Simulation summary

1. Mg3Al2N4 (C2/c), -2.25% biaxial strain in the (010) plane, other dimensions held: HSE06@PBE calculated smallest direct gap 4.373 eV
2. FeCoNi2 (Cm): DFT (LDA) mean Fermi velocity 2.595 10⁵ m/s, largest spin moment on one atom 2.353 μB
3. monoclinic Nb2TiHfN4 (#10), +1% uniaxial strain along [001]: DFT-PBEsol lattice constant a 5.316 Å, lattice constant b 3.073 Å, lattice constant c 5.436 Å, density 9.280 g/cm³, mean distance to the nearest neighbour 2.164 Å, shortest distance from Ti to its first shell of neighbours 2.141 Å
4. tetragonal VSi5C6 (#115): PET-OMAD-S (machine-learned potential) lowest optical phonon at the zone centre (negative if imaginary) 145.9 cm⁻¹
5. hexagonal Sn2SbCl (#187): DFT (LDA) shear modulus (Hill average) 13.73 GPa, Young's modulus (Hill average) 37.39 GPa, elastic constant C11 60.28 GPa, elastic constant C12 36.05 GPa, elastic constant C13 40.80 GPa, elastic constant C33 49.47 GPa
6. In2Ga2AsSb3 (Cm): PW91 (remark: doubtful: it includes the strain energy of another functional's geometry) formation energy -0.16 eV/atom
7. rhombohedral zinc metastannate (ZnSnO3) (#161), -0.75% uniaxial strain along [0001]: DFT-PBE lattice constant a 5.360 Å, lattice constant c 14.12 Å, density 6.583 g/cm³, mean distance to the nearest neighbour 2.033 Å, shortest distance from Zn to its first shell of neighbours 2.023 Å, longest distance from Zn to its first shell of neighbours 2.023 Å [measured: unstrained ZnSnO3 (R3c): a = 5.262, c = 14.003 Å (powder)]
8. cubic cuprous oxide (Cu2O) (#224), -1.5% uniaxial strain along [001]: DFT-PBE volume 13.4 Å³/atom [measured: unstrained Cu2O (Pn-3m): volume 12.97 Å³/atom (diffraction)]
9. cubic tellurium (Te) (#221): DFT-r2SCAN density of states within about 0.2 eV of the Fermi level 0.535 states/eV per atom, mean Fermi velocity 16.35 10⁵ m/s
10. monoclinic Ni2PdZrSi4 (#6): DFT-r2SCAN volume 14.3 Å³/atom
11. CoAg2Cu (P2/m): DFT-PBEsol density 10.08 g/cm³, mean distance to the nearest neighbour 2.664 Å, lattice constant a 4.672 Å, lattice constant b 2.664 Å, lattice constant c 4.764 Å, β of the conventional cell 110.0 °
12. Bi3SbSe3Te3 (Cm), +3% biaxial strain in the (001) plane, other dimensions held: DFT-r2SCAN mean distance to the nearest neighbour 2.954 Å, shortest distance from Se to its first shell of neighbours 2.853 Å, longest distance from Se to its first shell of neighbours 3.192 Å